Simulation summary

DFT (r2SCAN) run on Co2VSn in Fm-3m finished: Raman shift Δν̃ of the most intense peak = 216 cm⁻¹
DFT (r2SCAN) run on Y2InSbO7 in Imma finished: Raman shift Δν̃ of the most intense peak = 493 cm⁻¹, integrated intensity of the strongest Raman line as a percentage of the total = 27, absolute Raman scattering efficiency of the strongest line = 110 ×10⁻⁹ per cm per sr, Raman efficiency summed over all modes = 400 ×10⁻⁹ per cm per sr, mean ε∞ = 4.02
DFT (r2SCAN) run on Ga3O3(PO4) in R3m finished: Raman shift Δν̃ of the most intense peak = 365 cm⁻¹, integrated intensity of the strongest Raman line as a percentage of the total = 16, absolute Raman scattering efficiency of the strongest line = 12 ×10⁻⁹ per cm per sr, Raman efficiency summed over all modes = 75 ×10⁻⁹ per cm per sr, mean ε∞ = 3.21
DFT (r2SCAN) run on Pb2(SeO4)F2 in C2/c finished: Raman shift Δν̃ of the most intense peak = 839 cm⁻¹, integrated intensity of the strongest Raman line as a percentage of the total = 25, absolute Raman scattering efficiency of the strongest line = 230 ×10⁻⁹ per cm per sr, Raman efficiency summed over all modes = 910 ×10⁻⁹ per cm per sr, mean ε∞ = 3.76
DFT (r2SCAN) run on defect chalcopyrite CdGa2S4 in I-4 finished: Raman shift Δν̃ of the most intense peak = 215 cm⁻¹, integrated intensity of the strongest Raman line as a percentage of the total = 65, absolute Raman scattering efficiency of the strongest line = 1100 ×10⁻⁹ per cm per sr, Raman efficiency summed over all modes = 1600 ×10⁻⁹ per cm per sr, mean ε∞ = 5.36; vs experiment: electronic permittivity = 6.2 (along c, 300 K)
DFT (r2SCAN) run on LaAg2BiO2Se2 in P4mm finished: Raman shift Δν̃ of the most intense peak = 175 cm⁻¹, integrated intensity of the strongest Raman line as a percentage of the total = 28, absolute Raman scattering efficiency of the strongest line = 3500 ×10⁻⁹ per cm per sr, Raman efficiency summed over all modes = 12000 ×10⁻⁹ per cm per sr, mean ε∞ = 8.98
DFT (r2SCAN) run on InNb3O9 in P21 finished: Raman shift Δν̃ of the most intense peak = 57 cm⁻¹, integrated intensity of the strongest Raman line as a percentage of the total = 14, absolute Raman scattering efficiency of the strongest line = 650 ×10⁻⁹ per cm per sr, Raman efficiency summed over all modes = 4600 ×10⁻⁹ per cm per sr, mean ε∞ = 5.41
DFT (r2SCAN) run on Ga2SiS in I-42d finished: Raman shift Δν̃ of the most intense peak = 197 cm⁻¹, integrated intensity of the strongest Raman line as a percentage of the total = 52, absolute Raman scattering efficiency of the strongest line = 3600 ×10⁻⁹ per cm per sr, Raman efficiency summed over all modes = 7100 ×10⁻⁹ per cm per sr, mean ε∞ = 10.21
r2SCAN+rVV10 and r2SCAN run on SrIn(BF4)F2 in P1 finished: Raman shift Δν̃ of the most intense peak = 774 cm⁻¹, integrated intensity of the strongest Raman line as a percentage of the total = 17, absolute Raman scattering efficiency of the strongest line = 9.6 ×10⁻⁹ per cm per sr, Raman efficiency summed over all modes = 57 ×10⁻⁹ per cm per sr, mean ε∞ = 2.37
DFT (r2SCAN) run on Ag2In2GeS6 in Cc finished: Raman shift Δν̃ of the most intense peak = 296 cm⁻¹, integrated intensity of the strongest Raman line as a percentage of the total = 11, absolute Raman scattering efficiency of the strongest line = 730 ×10⁻⁹ per cm per sr, Raman efficiency summed over all modes = 6800 ×10⁻⁹ per cm per sr, mean ε∞ = 6.00
DFT (r2SCAN) run on PdSi3P4 in I-42m finished: Raman shift Δν̃ of the most intense peak = 275 cm⁻¹, integrated intensity of the strongest Raman line as a percentage of the total = 45, absolute Raman scattering efficiency of the strongest line = 26000 ×10⁻⁹ per cm per sr, Raman efficiency summed over all modes = 58000 ×10⁻⁹ per cm per sr, mean ε∞ = 16.47
r2SCAN+rVV10 and r2SCAN run on ordered Hg0.25Zn0.75Se in Pmn21 finished: Raman shift Δν̃ of the most intense peak = 170 cm⁻¹, integrated intensity of the strongest Raman line as a percentage of the total = 36, absolute Raman scattering efficiency of the strongest line = 610 ×10⁻⁹ per cm per sr, Raman efficiency summed over all modes = 1700 ×10⁻⁹ per cm per sr, mean ε∞ = 7.17
r2SCAN+rVV10 and r2SCAN run on Ag3TaSe3S in R3m finished: Raman shift Δν̃ of the most intense peak = 236 cm⁻¹, integrated intensity of the strongest Raman line as a percentage of the total = 25, absolute Raman scattering efficiency of the strongest line = 640 ×10⁻⁹ per cm per sr, Raman efficiency summed over all modes = 2500 ×10⁻⁹ per cm per sr, mean ε∞ = 5.05
DFT (r2SCAN) run on AlB2-type scandium diboride finished: Raman shift Δν̃ of the most intense peak = 759 cm⁻¹
r2SCAN+rVV10 and r2SCAN run on BiAuSeS in R3m finished: Raman shift Δν̃ of the most intense peak = 378 cm⁻¹, integrated intensity of the strongest Raman line as a percentage of the total = 53, absolute Raman scattering efficiency of the strongest line = 3000 ×10⁻⁹ per cm per sr, Raman efficiency summed over all modes = 5600 ×10⁻⁹ per cm per sr, mean ε∞ = 9.52
DFT (r2SCAN) run on BiNb3(PO4)6 in R3 finished: Raman shift Δν̃ of the most intense peak = 1249 cm⁻¹, integrated intensity of the strongest Raman line as a percentage of the total = 26, absolute Raman scattering efficiency of the strongest line = 320 ×10⁻⁹ per cm per sr, Raman efficiency summed over all modes = 1200 ×10⁻⁹ per cm per sr, mean ε∞ = 3.41
r2SCAN+rVV10 and r2SCAN run on ordered Cd0.5Zn0.5Te0.75Se0.25 in C2 finished: Raman shift Δν̃ of the most intense peak = 57 cm⁻¹, integrated intensity of the strongest Raman line as a percentage of the total = 40, absolute Raman scattering efficiency of the strongest line = 400 ×10⁻⁹ per cm per sr, Raman efficiency summed over all modes = 1000 ×10⁻⁹ per cm per sr, mean ε∞ = 7.46
DFT (r2SCAN) run on alpha-gallium fluoride finished: Raman shift Δν̃ of the most intense peak = 237 cm⁻¹, integrated intensity of the strongest Raman line as a percentage of the total = 93, absolute Raman scattering efficiency of the strongest line = 46 ×10⁻⁹ per cm per sr, Raman efficiency summed over all modes = 50 ×10⁻⁹ per cm per sr, mean ε∞ = 2.23
r2SCAN+rVV10 and r2SCAN run on ordered Hg0.25Cd0.75Te in P-4m2 finished: Raman shift Δν̃ of the most intense peak = 75 cm⁻¹, integrated intensity of the strongest Raman line as a percentage of the total = 25, absolute Raman scattering efficiency of the strongest line = 250 ×10⁻⁹ per cm per sr, Raman efficiency summed over all modes = 1000 ×10⁻⁹ per cm per sr, mean ε∞ = 8.76
DFT (r2SCAN) run on CaZn2Si2O7·H2O in Aea2 finished: Raman shift Δν̃ of the most intense peak = 3466 cm⁻¹, integrated intensity of the strongest Raman line as a percentage of the total = 21, absolute Raman scattering efficiency of the strongest line = 25 ×10⁻⁹ per cm per sr, Raman efficiency summed over all modes = 120 ×10⁻⁹ per cm per sr, mean ε∞ = 2.83
DFT (r2SCAN) run on ZnSiAsP in Cc finished: Raman shift Δν̃ of the most intense peak = 281 cm⁻¹, integrated intensity of the strongest Raman line as a percentage of the total = 28, absolute Raman scattering efficiency of the strongest line = 920 ×10⁻⁹ per cm per sr, Raman efficiency summed over all modes = 3300 ×10⁻⁹ per cm per sr, mean ε∞ = 10.21
r2SCAN+rVV10 and r2SCAN run on wurtzite cadmium telluride finished: Raman shift Δν̃ of the most intense peak = 141 cm⁻¹, integrated intensity of the strongest Raman line as a percentage of the total = 39, absolute Raman scattering efficiency of the strongest line = 100 ×10⁻⁹ per cm per sr, Raman efficiency summed over all modes = 250 ×10⁻⁹ per cm per sr, mean ε∞ = 7.28; vs experiment: CdTe (F-43m): electronic permittivity = 7.1
DFT (r2SCAN) run on 2H-CuScO2 in P63/mmc finished: Raman shift Δν̃ of the most intense peak = 409 cm⁻¹, integrated intensity of the strongest Raman line as a percentage of the total = 39, absolute Raman scattering efficiency of the strongest line = 150 ×10⁻⁹ per cm per sr, Raman efficiency summed over all modes = 380 ×10⁻⁹ per cm per sr, mean ε∞ = 5.50
r2SCAN+rVV10 and r2SCAN run on MoS2 (molybdenum disulphide) in P-6m2 finished: Raman shift Δν̃ of the most intense peak = 415 cm⁻¹, integrated intensity of the strongest Raman line as a percentage of the total = 39, absolute Raman scattering efficiency of the strongest line = 1300 ×10⁻⁹ per cm per sr, Raman efficiency summed over all modes = 3500 ×10⁻⁹ per cm per sr, mean ε∞ = 11.16; vs experiment: MoS2 (P63/mmc): electronic permittivity = 15.2 (single crystal, in the basal plane, oscillator fit to polarized infrared reflectance)
r2SCAN+rVV10 and r2SCAN run on ordered ZnTe0.5Se0.5 in I-42d finished: Raman shift Δν̃ of the most intense peak = 172 cm⁻¹, integrated intensity of the strongest Raman line as a percentage of the total = 51, absolute Raman scattering efficiency of the strongest line = 200 ×10⁻⁹ per cm per sr, Raman efficiency summed over all modes = 400 ×10⁻⁹ per cm per sr, mean ε∞ = 7.19
DFT (r2SCAN) run on SnGeSiO6 in P312 finished: Raman shift Δν̃ of the most intense peak = 508 cm⁻¹, integrated intensity of the strongest Raman line as a percentage of the total = 35, absolute Raman scattering efficiency of the strongest line = 58 ×10⁻⁹ per cm per sr, Raman efficiency summed over all modes = 160 ×10⁻⁹ per cm per sr, mean ε∞ = 3.84
r2SCAN+rVV10 and r2SCAN run on Ag3NbTe2Se2 in Cmm2 finished: Raman shift Δν̃ of the most intense peak = 186 cm⁻¹, integrated intensity of the strongest Raman line as a percentage of the total = 29, absolute Raman scattering efficiency of the strongest line = 2100 ×10⁻⁹ per cm per sr, Raman efficiency summed over all modes = 7200 ×10⁻⁹ per cm per sr, mean ε∞ = 6.40
DFT (r2SCAN) run on Ba4B2ON4 in Cmce finished: Raman shift Δν̃ of the most intense peak = 194 cm⁻¹, integrated intensity of the strongest Raman line as a percentage of the total = 29, absolute Raman scattering efficiency of the strongest line = 190 ×10⁻⁹ per cm per sr, Raman efficiency summed over all modes = 660 ×10⁻⁹ per cm per sr, mean ε∞ = 4.24
DFT (r2SCAN) run on half-Heusler TaRhSn finished: Raman shift Δν̃ of the most intense peak = 162 cm⁻¹, integrated intensity of the strongest Raman line as a percentage of the total = 95, absolute Raman scattering efficiency of the strongest line = 12000 ×10⁻⁹ per cm per sr, Raman efficiency summed over all modes = 13000 ×10⁻⁹ per cm per sr, mean ε∞ = 18.32
DFT (r2SCAN) run on Ga3AsS3 in Cm finished: Raman shift Δν̃ of the most intense peak = 201 cm⁻¹, integrated intensity of the strongest Raman line as a percentage of the total = 30, absolute Raman scattering efficiency of the strongest line = 900 ×10⁻⁹ per cm per sr, Raman efficiency summed over all modes = 3100 ×10⁻⁹ per cm per sr, mean ε∞ = 6.55
DFT (r2SCAN) run on Zr3O3N2 in Cm finished: Raman shift Δν̃ of the most intense peak = 641 cm⁻¹, integrated intensity of the strongest Raman line as a percentage of the total = 12, absolute Raman scattering efficiency of the strongest line = 250 ×10⁻⁹ per cm per sr, Raman efficiency summed over all modes = 2100 ×10⁻⁹ per cm per sr, mean ε∞ = 5.40
DFT (r2SCAN) run on Hf2Ru3Sb2 in R3m finished: Raman shift Δν̃ of the most intense peak = 109 cm⁻¹, integrated intensity of the strongest Raman line as a percentage of the total = 22, absolute Raman scattering efficiency of the strongest line = 7600 ×10⁻⁹ per cm per sr, Raman efficiency summed over all modes = 36000 ×10⁻⁹ per cm per sr, mean ε∞ = 22.96